monoclinic intermetallic Cd3Pt6CoNi2 in #12 by r2SCAN meta-GGA => net magnetization 0.41 μB/atom
trigonal HfCrSi2C4 in #156, with the lattice vectors of HfTaSi2C4 by vdW-DF-cx => net magnetization 0.25 μB/atom
cubic gadolinium gallium oxide Gd3GaO in #221 by HSE06 hybrid DFT (remark: not the ground state) => net magnetization 4.51 μB/atom
L21 TiCo2Al, [110] axis strained uniaxially by +1% by DFT-LDA => net magnetization 0.18 μB/atom [experimental value: unstrained TiCo2Al (Fm-3m): saturation moment per atom 0.185 μB]
hexagonal gadolinium copper oxide GdCuO2 in #194, -3% isotropic strain within the (0001) plane by DD-r2SCANH => net magnetization 1.75 μB/atom
rhombohedral CsOsF6 (cesium hexafluoroosmate(V)) in #148, [1-100] axis strained uniaxially by +1.5% by r2SCAN meta-GGA => net magnetization 0.38 μB/atom
tetragonal intermetallic MnRh4 in #87 by r2SCAN meta-GGA (remark: not the ground state) => net magnetization 0.65 μB/atom
tetragonal KTiF2Br2 in #123 by MS-PBEl => net magnetization 0.17 μB/atom
cubic intermetallic Ni3In in #221, [110] axis strained uniaxially by +1% by r2SCAN+rVV10 => net magnetization 0.23 μB/atom
tetragonal intermetallic RuTiAl in #107, [110]–[001] shear strain: +6.75% by r2SCAN meta-GGA => net magnetization 0.32 μB/atom
rhombohedral intermetallic BaLa2Mn in #160 by optB88-vdW+SOC => net magnetization 0.32 μB/atom
L21 TaCo2Al, [110] axis strained uniaxially by -0.75% by mBEEF => net magnetization 0.50 μB/atom [experimental value: unstrained TaCo2Al (Fm-3m): saturation moment per atom 0.375 μB]
TiAlGe in P-62m, on the lattice of ScAlGe by r2SCAN meta-GGA => net magnetization 0.23 μB/atom
orthorhombic intermetallic CrAu5 in #65 by HSEsol => net magnetization 0.00 μB/atom
cubic iron aluminum germanide Fe2AlGe in #225 by mBEEF => net magnetization 0.00 μB/atom
rhombohedral palladium nickel chloride PdNiCl6 in #148 by PBE0 (remark: not the ground state) => net magnetization 0.25 μB/atom
cubic intermetallic V2MoFe in #216 by PBEsol+SOC => net magnetization 0.15 μB/atom
VCo in Pm-3m by TPSS => net magnetization 0.98 μB/atom
rhombohedral CuCrSe2 (copper chromium diselenide) in #160, under 5 GPa pressure by r2SCAN meta-GGA => net magnetization 0.75 μB/atom
Co2Si in Fm-3m by DFT-LDA => net magnetization 0.09 μB/atom
tetragonal intermetallic MnPb2 in #140 by r2SCAN meta-GGA (remark: not the ground state) => net magnetization 1.34 μB/atom
Heusler FeCo2Ga, +2.4% isotropic strain within the (001) plane by r2SCAN meta-GGA => net magnetization 1.31 μB/atom [experimental value: unstrained FeCo2Ga (Fm-3m): saturation moment per atom 1.292 μB]
BaEu4Ca in P4/mmm by DFT (PBEsol) => net magnetization 5.09 μB/atom
LiCo2Si in Fm-3m, on the lattice of MnCo2Si by AM05 => net magnetization 0.00 μB/atom